Compound, Symmetry, System, Functional, Remark, Top optical phonon [cm⁻¹], lab value
Mg2Cd2S3Se, P3m1, -, DFT (PBEsol), without LO-TO splitting, 360, -
Ga5P4Sb, R3m, at 6 GPa, SG4, without LO-TO splitting, 401, -
ZnPbSSe, P-6m2, -, rVV10, without LO-TO splitting, 230, -
Mn2CoGa, F-43m, +0.8% biaxial strain in the (111) plane, r2SCAN meta-GGA, without LO-TO splitting, 285, -
NiAuCu2, R3m, -, DFT (PBEsol), without LO-TO splitting, 270, -
ScCuSe2, P-3m1, -, DFT (PBEsol), without LO-TO splitting, 276, -
GeAl2ZrO6, P-3m1, -, DFT (PBEsol), without LO-TO splitting, 786, -
Li2CdSiSe4, I-4, -0.8% uniaxial strain along [100], r2SCAN meta-GGA, without LO-TO splitting, 412, -
Ba2TlSbO6, I4/m, -, DFT (PBEsol), without LO-TO splitting, 671, -
NbIrSn, F-43m, -, optB86b-vdW, without LO-TO splitting, 194, -
PbPtO4, I41md, on the lattice of SnPtO4, r2SCAN meta-GGA, without LO-TO splitting, 820, -
B20 NiSi, P213, -3% biaxial strain in the (001) plane, HSE06 hybrid DFT, without LO-TO splitting, 401, "NiSi (Pnma): highest zone-centre phonon = 398 cm⁻¹ (film, Raman scattering at room temperature)"